Computed values

When BeGa2O4 (P21/m) is calculated with HSE, the computed lowest direct bandgap is 4.84 eV.
When Ba₂CaP₂ (P2₁/c, No. 14) is calculated with HSE, the computed lowest direct bandgap is 2.19 eV, the mass density is 3.73 g/cm3 and the decomposition energy ΔE_d (compound minus competing phases) is -1 meV/atom.
When CuMg2InS4 (Pmn21) is calculated with HSE, the computed lowest direct bandgap is 2.50 eV, the mass density is 3.33 g/cm3 and the decomposition energy ΔE_d (compound minus competing phases) is 16 meV/atom.
We ran HSE on perovskite LaScO₃ and found that its computed lowest direct bandgap is 5.87 eV, its mass density is 5.81 g/cm3 and its decomposition energy ΔE_d (compound minus competing phases) is -43 meV/atom. In the lab, it shows a band gap of 6.0 eV (onset of optical conductivity) and a density of 5.786 g/cm³ (perovskite, from unit-cell volume).